Computed values

At the r2SCAN level, Zn$_2$Mg$_5$Se$_3$Te$_4$ [R3m] shows an average volume per atom of 29 Å³ per atom. According to B3LYP, beta-GaSe (under uniaxial strain of +1% in the [0001] direction, other dimensions fixed) has a calculated bandgap energy of 2.3 eV. In experiments on unstrained GaSe (P63/mmc), the band gap is 2.0 eV. According to PBEsol, hexagonal La$_2$O$_3$ [P-3m1] (shear strain of +1.5% between the [1-100] and [0001] directions) (remark: doubtful) has a harmonic mean of the directional hole effective masses of 1.526 mₑ. At the r2SCAN level, AlIn$_2$Sb$_3$ [I4/mmm] (+3% uniaxial strain parallel to [110]) shows an average strain perpendicular to the loading direction of -0.594 %.